Calculated properties

AgSiSr2 (Amm2)
functional: r2SCAN
electron-phonon coupling constant λ: 0.361
electrons' mean free path at 300 K: 5.176 nm

RhPt (P4/nmm)
functional: WC
density of states within about 0.2 eV of the Fermi level: 1.689 states/eV per atom
mean Fermi velocity: 3.377 10⁵ m/s

β-P2W, +2.25% shear strain between [010] and [100]
functional: r2SCAN
mean distance to the nearest neighbour: 2.261 Å
shortest distance from W to its first shell of neighbours: 2.468 Å
longest distance from W to its first shell of neighbours: 2.509 Å

CLa (I-43m)
functional: PBEsol
density of states within about 0.2 eV of the Fermi level: 1.055 states/eV per atom

SrCuAgTe2 (I-4m2)
functional: PET-OMat-S (machine-learned potential)
highest zone-centre vibration of the computed cell: 142.2 cm⁻¹
energy of mixing from SrAg2Te2 and SrCu2Te2 in the I4/mmm structure: 30.08 meV/atom

AgTl3As2Se2 (P-4m2)
functional: r2SCAN+D3(BJ)-ATM
volume: 30 Å³ per atom

AgGe2Li3O6 (P2_1)
functional: r2SCAN
remark: doubtful
hole mass (harmonic mean over directions): 4.083 m_e

Al4InP5 (R3m)
functional: GFN1-xTB (tight binding)
bulk modulus: 69 GPa

N2OTi2 (C2/m), on the lattice of Hf2N2O
functional: r2SCAN
remark: without LO-TO splitting
top optical phonon: 712 cm⁻¹

Rb2NaLiZn2O4 (Cm)
functional: PBEsol
bulk modulus: 43 GPa

Ge3Si3Sn2 (Cmm2)
functional: PET-MAD-S 1.6 (machine-learned potential)
volume: 25 Å³ per atom

AuNiSn2 (P-3m1)
functional: r2SCAN
density: 10.48 g/cm³
mean distance to the nearest neighbour: 2.635 Å
mean distance from Au to its 8 nearest neighbours: 2.787 Å
mean distance from Ni to its 8 nearest neighbours: 2.635 Å

Ca2Ga3Ru (R-3m)
functional: PET-OMat-S (machine-learned potential)
elastic constant C44: 45.00 GPa
Poisson's ratio (Hill average): 0.271
longitudinal speed of sound in a polycrystal: 4.695 km/s
transverse speed of sound in a polycrystal: 2.633 km/s
elastic Debye temperature: 324.4 K

MoO8V2 (Cmm2), +2% uniaxial strain along [100]
functional: MACE-MPA-0 (machine-learned potential)
energy relative to the unstrained cell: 3.290 meV/atom
uniaxial stress, positive in tension: 3.833 GPa

Fe2Sb2Sr (P-3m1), on the lattice of SrMn2Sb2
functional: r2SCAN
remark: doubtful: it relaxed to a cell whose proportions differ from the given one's by over 8%
net moment: 1.5 μB per atom

cubic AlPt3
functional: MACE-MPA-0 (machine-learned potential)
volume: 15 Å³ per atom

LuSbI6 (C2), +2% biaxial strain in the (001) plane
functional: r2SCAN+D3(BJ)
remark: without LO-TO splitting
top optical phonon: 156 cm⁻¹

BrCl2Li3 (Imm2)
functional: G0W0+BSE
refractive index at 589 nm with excitons: 1.724

orthorhombic LaO3Sc, -0.8% biaxial strain in the (001) plane
functional: r2SCAN+SOC
volume: 13 Å³ per atom
expt.: unstrained LaO3Sc (Pnma): volume 13.31 Å³/atom (diffraction)

AlIn2Sb3 (P3m1)
functional: PBEsol
volume: 33 Å³ per atom

Ag2InNi (I4/mmm), on the lattice of AuAg2In
functional: optB86b-vdW
net moment: 0.0 μB per atom

O8Si3Ti (Pmmm)
functional: PET-OMAD-S (machine-learned potential)
remark: without LO-TO splitting
top optical phonon: 908 cm⁻¹

Al2CaS4 (I422)
functional: r2SCAN
elastic constant C13: 20.49 GPa
elastic constant C33: 149.8 GPa
elastic constant C44: 27.99 GPa
Poisson's ratio (Hill average): 0.256
longitudinal speed of sound in a polycrystal: 5.702 km/s
transverse speed of sound in a polycrystal: 3.266 km/s

Hf2IrPd (I4/mmm)
functional: PBEsol
density of states within about 0.2 eV of the Fermi level: 0.784 states/eV per atom
mean Fermi velocity: 4.915 10⁵ m/s